Computed values

We ran HSE06 without spin-orbit coupling, at 300 K on ordered RaHf<sub>0.75</sub>Ti<sub>0.25</sub>O<sub>3</sub> (space group No. 123) (carriers: holes) and found that its hole density-of-states effective mass (HSE06, no SOC) is 8.58 m_e.
We ran HSE06 on barium indium arsenide (Ba<sub>3</sub>InAs<sub>3</sub>) (space group No. 62) and found that its calculated E<sub>gap</sub> is 1.1 eV.
When scandium zirconium nitride (ScZr<sub>4</sub>N) (space group No. 15) is calculated with G0W0@r2SCAN, the inelastic lifetime τ of 2 eV electrons in the G0W0 approximation is 3.7 fs, the G0W0 electron inelastic scattering length at 2 eV is 0.7 nm, the G0W0 electron inelastic scattering length at 5 eV is 0.2 nm, the G0W0 hole lifetime at 2 eV is 2.0 fs and the G0W0 hole inelastic mean free path at 2 eV is 0.4 nm.
We ran r2SCAN on HfCuGe2 (space group P4/nmm) and found that its spectral bandwidth of optical hyperbolicity is 0.00 eV, its CIELAB chroma is 7, its CIELAB lightness is 79, its a* (CIE 1976 L*a*b*) is -3, its CIELAB yellow-blue coordinate b* is 6 and its lowest of the three principal plasma energies is 3.78 eV.
We ran r2SCAN+U on a (1 1 0)-oriented surface of strontium tin nitride (Sr<sub>4</sub>SnN<sub>4</sub>) (space group No. 2) (remark: perhaps lowered by a distortion) and found that its surface energy per unit area is 0.8 J m⁻².
We ran r2SCAN+rVV10 on the (210) surface of HgZn3Se4 (space group Pmn21) and found that its surface energy per unit area is 0.4 J m⁻².
We ran HSE06 on BeCdGe<sub>2</sub>P<sub>4</sub> (space group No. 82) and found that its calculated min. direct gap is 2.03 eV.
When Ti<sub>5</sub>Si<sub>3</sub>C (space group No. 193) is calculated with r2SCAN, the formation energy per atom is -0.9 eV/atom.
We ran r2SCAN on manganese titanium selenide (MnTi<sub>3</sub>Se<sub>6</sub>) (space group No. 148) and found that its cell volume per atom is 21 Å³ per atom.
We ran r2SCAN+U+rVV10 on barium manganese chloride (BaMn<sub>4</sub>Cl<sub>12</sub>) (space group No. 204) and found that its net magnetic moment μ is 1.1 μ_B/atom.
When Ca2PbSi3O9 (space group P-1) is calculated with r2SCAN, the cell volume per atom is 13 Å³ per atom. Experiment gives it a volume of 13.24 Å³/atom (diffraction).
When tin oxide (Sn<sub>3</sub>O<sub>4</sub>) (space group No. 14) is calculated with r2SCAN+rVV10, the shear modulus μ is 35 GPa and the Young's modulus E is 81 GPa.
When Ba2SrWO6 (space group C2/m) is calculated with r2SCAN, the crystallographic density D<sub>x</sub> is 6.73 g/cm³, the decomposition energy ΔE<sub>d</sub> (compound minus competing phases) is -37 meV per atom and the cohesive energy of the solid is 6.08 eV/atom.
We ran HSE06 with spin-orbit coupling where it matters, at 300 K on YMoN3 (space group C2/c) and found that its density of states effective mass for electrons m<sub>de</sub> with the HSE06 hybrid functional is 2.73 m_e.
When barium bismuth oxide (Ba<sub>8</sub>Bi<sub>10</sub>O<sub>27</sub>) (space group No. 148) is calculated with r2SCAN, the crystallographic density D<sub>x</sub> is 8.02 g/cm³, the decomposition energy ΔE<sub>d</sub> (compound minus competing phases) is 78 meV per atom, the cohesive energy of the solid is 4.41 eV/atom and the D(E<sub>F</sub>) is 0.06 per eV per atom.
When defect chalcopyrite ZnAl<sub>2</sub>Te<sub>4</sub> is calculated with r2SCAN, the total (electronic + ionic) dielectric constant is 10.
We ran r2SCAN+rVV10 on a (10-11)-oriented surface of hexagonal antiperovskite Ba<sub>3</sub>SbN (remark: may be polar) and found that its surface energy per unit area is 0.7 J m⁻².
When a (3 0 -1)-oriented surface of ordered MgGeAs<sub>1.5</sub>P<sub>0.5</sub> (space group No. 5) is calculated with r2SCAN+rVV10, the surface energy per unit area is 0.8 J m⁻².
When ordered CdSe<sub>0.75</sub>S<sub>0.25</sub> (space group No. 121) is calculated with r2SCAN+rVV10, the crystallographic density D<sub>x</sub> is 5.42 g/cm³, the decomposition energy ΔE<sub>d</sub> (compound minus competing phases) is 3 meV per atom and the cohesive energy of the solid is 2.79 eV/atom.
We ran Boltzmann equation in r2SCAN, with Be's mass set to 65.4 on chalcopyrite BeSiAs2 (space group I-42d) (temperature: 300, mass of: Be, mass: 65.4) and found that its wave-like tunneling fraction of the lattice thermal conductivity at 300 K from the Boltzmann transport equation in r2SCAN with the mass of one element altered is 0.49 %, its relative weight of four-phonon processes in the scattering of heat-conducting phonons at 300 K after changing the mass of one atomic species (r2SCAN Boltzmann transport) is 6.6 %, its Λ<sub>50</sub> at 300 K (phonon BTE, r2SCAN, mass of one element changed) is 224.5 nm, its BTE-calculated LTC along the a axis at 300 K using r2SCAN with one element assigned a different mass is 45.27 W/m·K, its κ<sub>l</sub>,b (300 K, BTE, r2SCAN, mass substitution on one element) is 45.27 W/m·K and its lattice thermal conductivity along the c axis at 300 K (BTE, r2SCAN, one element's mass modified) is 43.22 W/m·K.
When calcium silver cobalt nitride (Ca<sub>2</sub>AgCoN<sub>2</sub>) (space group No. 47) is calculated with r2SCAN, the cutoff MFP giving half of the total lattice thermal conductivity at 300 K by the BTE with the r2SCAN meta-GGA is 8.5 nm and the 4-phonon to total scattering rate ratio for heat-carrying modes (phonon BTE, r2SCAN, 300 K) is 18.3 %.
When cesium yttrium copper telluride (CsY<sub>3</sub>Cu<sub>2</sub>Te<sub>6</sub>) (space group No. 12) is calculated with HSE06, the calculated min. direct gap is 1.33 eV.
When a (1 1 0)-oriented surface of antiperovskite Ca<sub>3</sub>SnO (space group No. 221) is calculated with r2SCAN, the surface energy per unit area is 0.9 J m⁻².
We ran r2SCAN on lithium lutetium oxide (LiLuO<sub>2</sub>) (space group No. 141) and found that its cell volume per atom is 12 Å³ per atom.
When K<sub>2</sub>VS<sub>2</sub>F (space group No. 10) is calculated with HSE06, the calculated min. direct gap is 2.06 eV.
We ran r2SCAN on BaCdOTe (space group No. 129) and found that its crystallographic density D<sub>x</sub> is 5.78 g/cm³, its decomposition energy ΔE<sub>d</sub> (compound minus competing phases) is 246 meV per atom, its cohesive energy of the solid is 3.56 eV/atom and its D(E<sub>F</sub>) is 0.29 per eV per atom.
When silver copper aluminum sulfide (AgCuAl<sub>2</sub>S<sub>4</sub>) (space group No. 121) is calculated with Boltzmann equation in r2SCAN, the r2SCAN BTE coherent share of κ<sub>lat</sub> at 300 K is 4.62 %, the κ<sub>ph</sub> anisotropy (most conductive over least conductive direction) at T = 300 K in r2SCAN is 2.2, the κ<sub>lat</sub> along the lowest-conductivity axis (T = 300 K, r²SCAN) is 1.84 W/m·K, the average frequency-normalised phonon broadening at 300 K at the r2SCAN level is 3.3 % and the directionally averaged lattice thermal conductivity κ<sub>L</sub> at 300 K from the r2SCAN phonon BTE is 3.32 W/m·K.
We ran r2SCAN on the V-Zn compound V<sub>3</sub>Zn (space group No. 223) and found that its site magnetic moment (max.) is 1.17 μB, its magnetization is 0.00 T, its absolute DOS spin polarization at E<sub>F</sub> is 0.00 % and its energy change from FM to the most stable non-FM ordering is -17 meV per magnetic atom.
When indium bismuth selenide (In<sub>2</sub>BiSe) (space group No. 14) is calculated with r2SCAN+rVV10, the cell volume per atom is 32 Å³ per atom.
When the Sr-Rh-Pd compound Sr<sub>4</sub>RhPd (space group No. 15) is calculated with r2SCAN, the crystallographic density D<sub>x</sub> is 4.67 g/cm³, the decomposition energy ΔE<sub>d</sub> (compound minus competing phases) is 13 meV per atom, the cohesive energy of the solid is 3.11 eV/atom and the D(E<sub>F</sub>) is 0.43 per eV per atom.
We ran r2SCAN on the Yb-Mg-Bi compound YbMg<sub>2</sub>Bi<sub>2</sub> (space group No. 164) and found that its bulk modulus B is 40 GPa. When YbMg2Bi2 (P-3m1) is measured, the bulk modulus is 37.6 GPa (synchrotron XRD in a diamond anvil cell).
When the La-Co-Sn compound La<sub>2</sub>CoSn<sub>4</sub> (space group No. 38) is calculated with r2SCAN, the site magnetic moment (max.) is 1.32 μB, the magnetization is 0.00 T, the absolute DOS spin polarization at E<sub>F</sub> is 0.00 % and the energy change from FM to the most stable non-FM ordering is -23 meV per magnetic atom.